{"formula": "HfV₃O₈", "sg": "Immm", "xc": "DFT (PBE)", "average DOS within approximately ±0.4 eV of the Fermi level [states/eV per atom]": 0.482, "degree of spin polarisation around E_F [%]": 95.08}
{"formula": "wurtzite CuI", "sg": "P6₃mc", "xc": "DFT (PBE)", "remark": "doubtful", "relative permittivity ε_r (electronic contribution, averaged over directions)": 6.182, "zero-frequency electronic refractive index (directional average)": 2.486, "lab value": "CuI (F-43m): electronic permittivity = 4.84; CuI (cubic, F-43m): refractive index = 2.346 (at 589 nm)"}
{"formula": "HfTi₃Si₄", "sg": "Pmn2₁", "case": "under biaxial strain of -1.5% in the (001) plane", "xc": "DFT-LDA", "volume per atom [A^3/atom]": 14}
{"formula": "MgCd2Zn3O6", "sg": "P3m1", "xc": "HSE06@PBE", "calculated smallest valence-to-conduction band gap at the same k-point [eV]": 1.443}
{"formula": "In₃P₂As", "sg": "P3m1", "xc": "GFN1-xTB (tight binding)", "volume per atom [A^3/atom]": 27}
{"formula": "In₂BAl₂N₅", "sg": "R3m", "xc": "DFT (PBE)", "volume per atom [A^3/atom]": 12}
{"formula": "GeBi₂S₂Te₂", "case": "freestanding sheet", "xc": "rSCAN", "remark": "doubtful", "E_vac − E_VBM [eV]": 5.4}
{"formula": "rutile WO₂", "case": "under biaxial strain of -3% in the (110) plane", "xc": "optB88-vdW", "calculated band-gap energy [eV]": 0.0}
{"formula": "YScAl2N4", "sg": "P2/m", "case": "-0.5% biaxial strain in the (001) plane", "xc": "DFT-LDA", "calculated band-gap energy [eV]": 0.5}
{"formula": "Sn₃C₂Ge", "sg": "I4̄m2", "case": "uniaxially strained by +0.75% along [110]", "xc": "DFT (PBEsol)", "remark": "doubtful", "average DOS within approximately ±0.2 eV of the Fermi level [states/eV per atom]": 0.103}
{"formula": "NbWMo₂", "sg": "Pm", "case": "under biaxial strain of +2% in the (001) plane", "xc": "DFT (PBEsol)", "average DOS within approximately ±0.2 eV of the Fermi level [states/eV per atom]": 0.438, "strain energy per atom [meV/atom]": 15.16, "direction-averaged in-plane stress σ_ip (positive for tension) [GPa]": 7.806}
{"formula": "CsLaAl₂Ge₂", "sg": "Pmm2", "case": "under biaxial strain of +2.4% in the (001) plane", "xc": "DFT (PBE)", "remark": "doubtful", "strain energy per atom [meV/atom]": 7.592}
{"formula": "KCrSe₂", "sg": "R3̄m", "case": "under biaxial strain of +1.5% in the (0001) plane", "xc": "SCAN", "magnetization M [μB per atom]": 0.8, "lab value": "unstrained KCrSe2 (R-3m): saturation moment per atom = 0.6825 μB (in a saturating field, 2 K, vibrating-sample magnetometry)"}
{"formula": "cubic SrTiO3", "sg": "Pm-3m", "case": "at 20 GPa", "xc": "DFT (PBEsol)", "electron band mass [m_0]": 0.49, "lab value": "SrTiO3 (Pm-3m): electron mass = 1.5 mₑ (a cyclotron mass, at a low temperature, by quantum oscillations, on electron-doped single crystals)"}
{"formula": "GeSi₃", "sg": "P4̄m2", "case": "under biaxial strain of +3.6% in the (100) plane", "xc": "DFT (PBEsol)", "wavenumber of the lowest-lying optical phonon at the Brillouin zone centre (negative if imaginary) [cm^-1]": 125.7}
{"formula": "Sr2Pb2O3S", "sg": "Fmm2", "xc": "DFT-LDA", "harmonic average of the effective mass of holes over crystal directions [m_0]": 0.296}